First-principles data

compound; space group; theory; remark; result; lab value
Ca₃Zn₂Ga₉; Immm, no. 71; DFT-r2SCAN; -; "bare plasma frequency ωpl 4.80 eV; rms Fermi velocity ⟨v_F²⟩^(1/2) 7.42 ×10⁵ m/s; interconnect figure of merit ρλ 16.9 ×10⁻¹⁶ Ω m²; lowest plasma frequency ωp 4.49 eV; largest principal plasma frequency 5.07 eV; resistivity–mean free path product along the best axis 14.8 ×10⁻¹⁶ Ω m²"; -
Co₅Al₂GeB₂; P4/mbm, no. 127; DFT-r2SCAN; -; "saturation magnetization 0.19 T; spin polarization ratio at the Fermi level 39 %"; -
DyBe₁₃; Fm3̄c, no. 226; DFT-r2SCAN; -; "shortest Be–Be distance 2.14 Å; first-neighbor distance r(Dy–Be) 2.99 Å"; -
BaCa₄Ge₃; P4/mmm, no. 123; DFT-r2SCAN; -; "imaginary part of the dielectric constant due to interband transitions at 0.5 eV 7.8; imaginary part of the dielectric constant due to interband transitions at 0.75 eV 7.0; imaginary part of the dielectric constant due to interband transitions at 1 eV 7.0; imaginary part of the dielectric constant due to interband transitions at 1.25 eV 5.7; imaginary part of the dielectric constant due to interband transitions at 1.5 eV 6.3; imaginary part of the dielectric constant due to interband transitions at 2 eV 8.6"; -
ordered Hf₀.₆₂₅Zr₀.₃₇₅; Pmm2, no. 25; DFT-r2SCAN; -; "mean atoms-in-molecules (AIM) charge on Hf -0.13 e; mean atoms-in-molecules (AIM) charge on Zr 0.22 e"; -
Cu₄InGe; F4̄3m, no. 216; DFT-r2SCAN; -; "imaginary part of the dielectric constant due to interband transitions at 3 eV 10; imaginary part of the dielectric constant due to interband transitions at 5 eV 6.9"; -
YZr₂P₃; Immm, no. 71; DFT-r2SCAN; -; "EFG Vzz (Y) -2.95 ×10²¹ V/m²; EFG asymmetry parameter η at the Y site 0.26; EFG Vzz (Zr) 1.66 ×10²¹ V/m²; EFG asymmetry parameter η at the Zr site 0.50; Zr quadrupolar coupling constant CQ (absolute value) 7.09 MHz; frequency of the uppermost Zr NQR line 2.04 MHz"; -
LiHgAs; Fddd, no. 70; DFT-r2SCAN; -; "hole effective mass along c 0.45 m_e; hole effective mass along b 0.78 m_e; hole effective mass along the a axis 1.0 m_e"; -
Sr₆GaN₂; C2/m, no. 12; r²SCAN+rVV10; metallic, and in good metals electrons carry most of the heat; "ratio of bulk modulus to shear modulus 1.76; longitudinal acoustic velocity 3.87 km s⁻¹; S-wave velocity VS 2.20 km s⁻¹; mean sound speed 2.45 km s⁻¹; ΘD 229 K; minimum lattice thermal conductivity κ_min 0.46 W/m-K"; -
KCuCrCl6; C2; r²SCAN+U+rVV10; -; "first-neighbor distance r(Cr–Cl) 2.31 Å; first-neighbor distance r(Cu–Cl) 2.31 Å; first-neighbor distance r(K–Cl) 3.07 Å"; -
CrB4; Immm; DFT-r2SCAN; -; compression modulus 287 GPa; CrB4 (Pnnm): bulk modulus 230 GPa (powder, high-pressure X-ray diffraction)
Ag3In2Ga5; C2/c; DFT-r2SCAN; -; "number of 4s electrons per gallium atom in filled states 1.2; gallium 4s band centre (filled states only, Fermi level at zero) -6.16 eV; number of 4p electrons per gallium atom in filled states 2.1; gallium 4p band centre (filled states only, Fermi level at zero) -3.78 eV"; -